Calculated properties

Crystal; Space group; System; Functional; Cell volume per atom [A^3/atom]; observed
monoclinic SrMg4S2O3; Cm; -; MACE-MPA-0 (machine-learned potential); 15.9; -
monoclinic Ag3NbS2TeSe; Cm; -; vdW-DF3-opt1; 27.7; -
tetragonal Ni2B; I4/mcm; +2% biaxial strain in the (001) plane; HSE06; 8.7; unstrained Ni2B (I4/mcm): volume 8.82 Å³/atom (diffraction)
orthorhombic CdBeSSe; Pmn21; -; r2SCAN; 20.9; -
orthorhombic Sr2Bi2O7; Imma; -; r2SCAN; 15.2; -
SnPbHgO2Cl2; Cm; -; MACE-MPA-0 (machine-learned potential); 22.8; -
hexagonal W2Al; P63/mmc; -; PBEsol; 15.2; -
cubic Ba2Sb; Fm-3m; -; r2SCAN+D3(BJ); 45.9; -
tetragonal CdY2Ag; P4/mmm; +2.4% biaxial strain in the (001) plane; r2SCAN; 25.5; -
B2 NiMn; Pm-3m; +1.5% uniaxial strain along [001]; r2SCAN; 12.5; unstrained NiMn (Pm-3m): volume 13.23 Å³/atom (diffraction)
K2ZnSe2; Immm; -; HSE06; 28.8; -
orthorhombic Na2AuBi; Cmcm; -; PBEsol; 26.1; -
monoclinic CdMg3ZnS2Te3; Cm; -1.6% biaxial strain in the (001) plane; PBEsol; 27.5; -
TiAl3-type Pd3In; -; +0.75% uniaxial strain along [110]; r2SCAN; 16.0; -
monoclinic La2NiPtZn; Cm; -; r2SCAN; 21.7; -
rhombohedral Ni3In2Se2; R-3m; -1.5% biaxial strain in the (11-20) plane; r2SCAN; 16.9; -
orthorhombic BaYCuSe3; Cmcm; -; SG4; 24.7; -
monoclinic Cs4AuBr2Cl; P2/m; -; mBEEF; 49.1; -
Hf2ZrGa3Al6; Fmmm; at 4 GPa; HISS+SOC; 16.6; -
TaV3Sn4; Amm2; -; r2SCAN; 20.0; -
triclinic BaB2ZrS3O3; P1; -; PBEsol; 17.3; -
orthorhombic LiO; Pnma; -; PBEsol; 8.1; LiO (P63/mmc): volume 8.37 Å³/atom (diffraction)
monoclinic ScTaO4; P21/c; -; PBEsol; 11.8; -
hexagonal WSi2; P6222; -1% uniaxial strain along [1-100]; r2SCAN; 13.3; unstrained WSi2 (I4/mmm): volume 13.48 Å³/atom (diffraction)